Q: What does HSE06@PBE give for YLuTaNbO₈ (P2)?
A: The theoretical E_gap is 5.61 eV.

Q: What does HSE06@PBE give for Sn₂PtS₃Se₃ (Cm)?
A: The theoretical E_gap is 1.61 eV.

Task: estimate the DFT-LDA result for the CdMnSSe (11-20) surface (R3m) (7.6 Å film) (remark: not the ground state).
Answer: theoretical E_gap 0.00 eV

Task: estimate the DFT (PBEsol) result for the Mg₂LaTaO₆ (11-20) surface (R-3) (5.6 Å film).
Answer: theoretical E_gap 3.45 eV

Task: estimate the GW (G₀W₀@PBEsol) result for TiO₂ (I4/mmm).
Answer: theoretical E_gap 3.23 eV
When TiO2 (phase not stated) is measured, the band gap is 3.21 eV (approximate).

Task: estimate the r2SCAN meta-GGA result for YAlO₃ (Imma).
Answer: theoretical E_gap 4.95 eV

Q: What does DFT (PBE) give for YInSc₂N₄ (Pmm2)?
A: The theoretical E_gap is 0.77 eV.

Task: estimate the DFT-LDA result for the Al₂CS (11-20) surface (P3m1) (3.5 Å film).
Answer: theoretical E_gap 1.73 eV

Q: What does rVV10 give for a sheet of AgCdSb₃ (I4mm) (1 layer)?
A: The theoretical E_gap is 0.00 eV.

Q: What does r2SCAN meta-GGA give for GaScAl₂O₆ (R3)?
A: The theoretical E_gap is 5.51 eV.

Q: What does HSE06@PBE give for the (11-20) surface of wurtzite ZnS (P63mc) (11.3 Å film)?
A: The theoretical E_gap is 3.79 eV.
As measured, bulk ZnS (2H, P63mc) has a band gap of 3.91 eV (2 K, gap at Gamma).

Q: What does optB88-vdW give for the hexagonal Ni₃Sn (0001) surface (8.5 Å film)?
A: The theoretical E_gap is 0.00 eV.
Measurements on bulk Ni3Sn (P63/mmc) find a band gap of 0 eV (a metal, no gap).

Q: What does HSE06@PBE give for the YAgTe₂ (100) surface (P-42₁m) (13.8 Å film)?
A: The theoretical E_gap is 1.61 eV.

Q: What does DFT (PBEsol) give for Ti4Pt4Sn3Pb (P-43m)?
A: The theoretical E_gap is 0.78 eV.

Task: estimate the HSE06 hybrid DFT result for the rutile-type CaBr₂ (001) surface (11.0 Å film).
Answer: theoretical E_gap 5.24 eV

Q: What does PW91 give for the (001) surface of θ-Al2O3 (C2/m) (22.0 Å film)?
A: The theoretical E_gap is 2.82 eV.
Measurements on bulk Al2O3 (θ, C2/m) find a band gap of 7.4 eV.